Simulation summary

| Crystal | Symmetry | Case | Method | Remark | Result | experiment |
|---|---|---|---|---|---|---|
| LiSbS2 | R-3 | Zn_Li defect, with 16.7% zinc | HSE06 hybrid DFT | - | calculated largest gap near E_F 1.329 eV; calculated HOMO-LUMO gap 0.000 eV | - |
| La2ScFeO6 | P-1 | - | TASK | not the ground state; doubtful | calculated largest gap near E_F 2.031 eV | - |
| Sr3IrO6 | R-3 | N_O defect (site 1 of 2), 1/24 substitution | revPBE0 | not the ground state | calculated largest gap near E_F 2.456 eV; calculated HOMO-LUMO gap 2.456 eV; net μ_spin per cell 9 μB; max. atomic spin moment m_s 1.494 μB | - |
| Hf2Zr2S3Se5 | P1 | Br_Se defect (site 4 of 5), 1/10 substitution | HSE06+D3(BJ) | - | calculated largest gap near E_F 0.727 eV; calculated HOMO-LUMO gap 0.000 eV | - |
| LaYSc2O6 | Pmn21 | - | HSE06 hybrid DFT | - | calculated largest gap near E_F 6.118 eV; calculated HOMO-LUMO gap 6.118 eV | - |
| Al2TiO5 (aluminium titanate) | Cmc21 | Zn_Al defect (site 1 of 2), 1/12 substitution | HSE06 hybrid DFT | - | calculated largest gap near E_F 3.536 eV; calculated HOMO-LUMO gap 1.143 eV; net μ_spin per cell 1 μB; max. atomic spin moment m_s 0.246 μB | - |
| ScCu4Ga3O8 | P2/m | V_O^{×} defect (site 3 of 4), 32 atoms per supercell | HSE06 hybrid DFT | - | calculated largest gap near E_F 2.589 eV; calculated HOMO-LUMO gap 2.589 eV | - |
| chalcopyrite copper indium disulfide | I-42d | Ca_In defect, 1/8 substitution | HSE06 hybrid DFT | - | calculated largest gap near E_F 1.320 eV; calculated HOMO-LUMO gap 0.000 eV | undoped CuInS2 (chalcopyrite, I-42d): band gap 1.5 eV (298 K) |
| KTaO3 (potassium tantalum oxide) | Pm-3m | Sr_K defect, with 25% strontium | HSE06 hybrid DFT | - | calculated largest gap near E_F 3.710 eV; calculated HOMO-LUMO gap 0.000 eV | undoped KTaO3 (Pm-3m): band gap 3.5 eV (powder, diffuse reflectance) |
| Al3BP3As | Pmm2 | Sn substituting for P (next to 2 Al and 2 B), 1 in 12 | GW (G0W0@HSE06) | - | calculated largest gap near E_F 0.513 eV; calculated HOMO-LUMO gap 0.513 eV | - |
| LuH2O2Cl | P21/m | - | r2SCAN+D3(BJ)-ATM | - | calculated largest gap near E_F 5.375 eV; calculated HOMO-LUMO gap 5.375 eV | - |
| ordered W0.5Mo0.5S2 | - | nanosheet | GFN1-xTB (tight binding) | - | calculated largest gap near E_F 1.694 eV; calculated HOMO-LUMO gap 1.694 eV | - |
| Y2ScAlN4 | I-4 | O_N defect, with 25% oxygen | GGA-PBEsol | - | calculated largest gap near E_F 1.555 eV; calculated HOMO-LUMO gap 0.000 eV | - |
| SrScCuTe3 | P21/m | Te_Cu^{×} defect, 24 atoms per supercell | HSE06 hybrid DFT | - | calculated largest gap near E_F 0.334 eV; calculated HOMO-LUMO gap 0.000 eV | - |
| NiTa2O6 (nickel tantalate) | P42/mnm | Na_Ta defect, 1/8 substitution | HSE06 hybrid DFT | - | calculated largest gap near E_F 1.290 eV; calculated HOMO-LUMO gap 1.290 eV; net μ_spin per cell 4 μB; max. atomic spin moment m_s 1.030 μB | - |
| Ga7P2As5 | I-4m2 | V_As^{×} defect (site 2 of 3), 28 atoms per supercell | MN15 | doubtful: a missing or small moment may come from starting with too little spin, or none | calculated largest gap near E_F 0.492 eV; calculated HOMO-LUMO gap 0.000 eV; net μ_spin per cell 0.000 μB; max. atomic spin moment m_s 0.000 μB | - |